DFT results

monoclinic Sc<sub>3</sub>InAl<sub>2</sub>N<sub>6</sub> (Cm), (001) biaxial strain, ε = +1.5% | PBE (remark: doubtful) | hole mass (harmonic mean over directions) 0.639 m_e
HCoSe2 (Cmcm, no. 63) | r2SCAN | density of states within about 0.2 eV of the Fermi level 0.282 states/eV per atom
monoclinic Pb<sub>4</sub>SnS<sub>2</sub>Te<sub>3</sub> (C2/m), (001) biaxial strain, ε = +0.5% | PET-OMat-S (machine-learned potential) | volume 31.8 Å³ per atom
Ta2N (P-31m) | LDA | density of states within about 0.2 eV of the Fermi level 0.341 states/eV per atom
trigonal GaAl<sub>2</sub> (P-3m1), under +4.5% shear between [1-100] and [0001] | LDA | density of states within about 0.2 eV of the Fermi level 0.386 states/eV per atom
tetragonal ordered Ge<sub>0.125</sub>Si<sub>0.875</sub> (I-42m), same cell size and shape as SnSi<sub>7</sub> | PBE | bulk modulus 65 GPa
monoclinic HfTi<sub>2</sub>SiO<sub>8</sub> (C2/m), (001) biaxial strain, ε = -1% | PBE | hole mass (harmonic mean over directions) 2.861 m_e | energy relative to the unstrained cell 2.512 meV/atom | mean in-plane stress, positive in tension -3.620 GPa
orthorhombic magnesium aluminate (MgAl<sub>2</sub>O<sub>4</sub>) (Imma), (010) biaxial strain, ε = +1.2% | PET-OMat-S (machine-learned potential) | volume 9.7 Å³ per atom [experiment: unstrained MgAl2O4 (Fd-3m): volume = 9.45 Å³/atom (diffraction)]
tetragonal CsMnP (P4/nmm), alternating spin-up and spin-down (110) planes | LDA (remark: doubtful: it includes the strain energy of another functional's geometry) | energy relative to the ferromagnetic start 125.1 meV per Mn atom
Mo4FeCoB4 (P4/m), -2% biaxial strain in the (110) plane | revPBE | net moment 0.19 μB per atom
orthorhombic GeTeO<sub>4</sub> (Cmmm), pressure: 15 GPa | PBEsol | lattice constant a 6.618 Å | lattice constant b 6.613 Å | lattice constant c 3.038 Å | density 6.599 g/cm³ | mean distance to the nearest neighbour 1.919 Å | longest distance from Ge to its first shell of neighbours 1.930 Å
monoclinic Y<sub>2</sub>GeSiO<sub>7</sub> (Cm) | PBE | mean electron mass 0.49 electron masses